DFT results

According to DFT (PBE), CsO3Cl [R3m] (+1.5% biaxial strain in the (11-20) plane, other dimensions held) has an avg. NN distance rNN of 1.871 Å, a shortest bond length from Cl to its first coordination sphere of 1.511 Å and a maximum distance from Cl to its first-shell neighbors of 1.511 Å.
At the r2SCAN meta-GGA level, Pb2CGe [R3m, rhombohedral] shows a D(EF) of 0.207 states/eV per atom and an average Fermi velocity of 8.368 10⁵ m/s.
According to DFT-LDA, a two-dimensional crystal of GaSe (gallium selenide) (on the lattice of GaS) has a valence band maximum below the vacuum level of 5.62 eV.
At the DFT-LDA level, WMo2TiSe8 [P-6m2] (remark: doubtful: it includes the strain energy of another functional's geometry) shows an enthalpy of formation of -0.76 eV/atom.
According to r2SCAN meta-GGA, wurtzite ZnO [P63mc] has a volume of 11.9 Å^3/atom. As measured, ZnO (P63mc) has a volume of 11.90 Å³/atom (298 K, diffraction).
According to PBE+U, CuNi3Fe8O16 [C2] has an enthalpy of formation of -1.50 eV/atom.
At the DFT-LDA level, zinc-blende Sn0.5Si0.5 (-4.5% biaxial strain in the (111) plane, other dimensions held) (remark: doubtful: the gap is so narrow that the bands may be crossed or inverted) shows a computed VBM–CBM gap of 0.13 eV.
At the DFT (PBEsol) level, ordered Hf0.5Zr0.5Sn0.5Si0.5O4 [Pmmm, orthorhombic] (on the lattice of HfSnGeSiO8) shows an avg. NN distance rNN of 1.922 Å and an average Zr-site bond length (6 nearest neighbors) of 2.046 Å.